Simulation summary

Task: estimate the DFT (PBEsol) result for HgZnSe2 (#156).
Answer: lowest zone-centre optic mode frequency (negative when imaginary) 28.87 cm^-1

Task: estimate the DFT (PBEsol) result for B1 CaS.
Answer: electron effective mass m* 0.40 mₑ

Task: estimate the DFT (PBEsol) result for CsBr (#225) (in the CsCl lattice).
Answer: mean distance to the closest neighbouring atom 3.451 Å and Br-site bond length averaged over the 6 nearest neighbours 3.451 Å

Task: estimate the DFT (PBEsol) result for perovskite ZnKF3.
Answer: E_f -2.56 eV atom⁻¹

Q: What does DFT (PBEsol) give for ε-TiH2 (at a pressure of 3 GPa)?
A: The near-Fermi-level density of states (DOS, window half-width ≈ 0.2 eV) is 0.354 states/eV per atom, the polycrystalline shear modulus in the Voigt-Reuss-Hill approximation is 29.26 GPa, the Young's modulus E in the Hill approximation is 82.80 GPa, the single-crystal elastic constant C11 is 256.6 GPa, the single-crystal elastic constant C12 is 117.9 GPa and the single-crystal elastic constant C13 is 135.8 GPa.

Q: What does DFT (PBE) give for Mo (Im-3m)?
A: The near-Fermi-level density of states (DOS, window half-width ≈ 0.2 eV) is 0.623 states/eV per atom and the mean Fermi speed is 8.030 10⁵ m/s.

Q: What does PET-OMat-S (machine-learned potential) give for Mo3W (#123)?
A: The E_f is -0.01 eV atom⁻¹.

Task: estimate the DFT (LDA) result for Al3P2Sb (#44) (remark: doubtful: it includes the strain energy of another functional's geometry).
Answer: E_f -0.41 eV atom⁻¹

Q: What does DFT (PBEsol) give for hexagonal PdTe (-1.5% equibiaxial strain in (0001))?
A: The a is 4.097 Å, the lattice constant c is 5.703 Å, the mass density is 9.373 g/cc, the mean distance to the closest neighbouring atom is 2.762 Å, the shortest Te nearest-neighbour distance is 2.762 Å and the longest Te bond length in the first coordination shell is 2.762 Å.
In the lab, unstrained PdTe (kotulskite, nickeline type, P63/mmc) shows a density of 9.18 g/cm³. In the lab, unstrained PdTe (P63/mmc) shows a = 4.152, c = 5.672 Å (diffraction).

Q: What does PBEsol on HSE06 bands + SOC give for GaP?
A: The spherically averaged electron mobility μ_n (300 K) is 277.9 cm²/Vs, the average electron mobility μ_e parallel to the strain plane at 300 K is 277.9 cm²/Vs, the cross-plane electron mobility (normal to the strained plane, 300 K) is 277.9 cm²/Vs, the hole mobility μ_h at 300 K (averaged over directions) is 240.8 cm²/Vs, the average hole drift mobility in the plane of strain at 300 K is 240.8 cm²/Vs and the hole mobility perpendicular to the strained plane at 300 K is 240.8 cm²/Vs.
As measured, GaP (F-43m) has an electron mobility of 150 cm²/(V s) (zincblende, 300 K, intrinsic) and a hole mobility of 150 cm²/(V s) (sphalerite, 293 K).

Q: What does DFT (PBEsol) give for Zn3MgTe4 (#215)?
A: The mass density is 5.184 g/cc, the mean distance to the closest neighbouring atom is 2.656 Å, the a is 6.163 Å, the mean bond length at the Zn site for 4-fold coordination is 2.643 Å and the mean bond length at the Mg site for 4-fold coordination is 2.750 Å.

Q: What does B3LYP give for BaSiF6 (R-3m)?
A: The theoretical direct band gap is 10.31 eV.

Q: What does rSCAN give for Al2AsSb (#115) (remark: without LO-TO splitting)?
A: The highest-frequency Γ mode without LO–TO splitting is 365 cm^-1.

Q: What does DFT (PBEsol) give for InScN2 (#166)?
A: The static refractive index n(0) averaged over directions is 3.146.

Q: What does DFT (r2SCAN) give for cuprite (Cu2O) (at a pressure of 15 GPa)?
A: The theoretical band gap is 1.01 eV.
Experiment gives Cu2O (cuprite, Pn-3m) at ambient pressure a band gap of 2.17 eV.

Task: estimate the DFT (r2SCAN) result for L12 Al3Sc (at a pressure of 5 GPa).
Answer: lowest zone-centre optic mode frequency (negative when imaginary) 263.5 cm^-1, electron-phonon coupling parameter 0.180 and mean free path of electrons at 300 K 26.37 nm

Q: What does PBE0@PBE give for CaC2-type SrC2 (uniaxial strain ∥ [110]: -2%)?
A: The theoretical band gap is 3.60 eV.

Task: estimate the optB88-vdW result for hcp Re (#194) (at a pressure of 10 GPa).
Answer: volume per atom 14.6 Å³/atom
In experiments on Re (P63/mmc) at ambient pressure, the volume is 14.71 Å³/atom (diffraction).

Q: What does HSEsol give for CaLi2GeO4 (#121) (+4.5% equibiaxial strain in (001))?
A: The theoretical band gap is 5.65 eV.

Task: estimate the DFT (PBEsol) result for ZrSi (Pnma) (on the lattice of TiSi).
Answer: mean distance to the closest neighbouring atom 2.452 Å and Zr-site bond length averaged over the 7 nearest neighbours 2.607 Å

Task: estimate the DFT (PBEsol) result for Zr2HfCN2 (I4/mmm) (on the lattice of Ti2HfCN2).
Answer: resistivity ρ at 300 K 7.8 uOhm cm

Task: estimate the DFT (PBEsol) result for CoAgAl3 (P3m1).
Answer: near-Fermi-level density of states (DOS, window half-width ≈ 0.2 eV) 0.265 states/eV per atom, polycrystalline shear modulus in the Voigt-Reuss-Hill approximation 73.25 GPa, Young's modulus E in the Hill approximation 184.0 GPa, single-crystal elastic constant C11 217.8 GPa, single-crystal elastic constant C12 83.19 GPa and single-crystal elastic constant C13 69.49 GPa

Task: estimate the DFT (PBEsol) result for PtWGe2 (#225).
Answer: lowest zone-centre optic mode frequency (negative when imaginary) 130.7 cm^-1, electron-phonon coupling parameter 0.306 and mean free path of electrons at 300 K 12.39 nm

Q: What does WC give for hexagonal NbB2 (uniaxial strain ∥ [0001]: +1%)?
A: The theoretical band gap is 0.00 eV.
In experiments on unstrained NbB2 (P6/mmm), the band gap is 0 eV (a metal, no gap).